Na3HoSi2O7 (P63/m): calculated and measured properties

Volume
- lab: 13.59 Å³/atom (294 K, diffraction)
- calculated, r2SCAN: 13.42 Å³/atom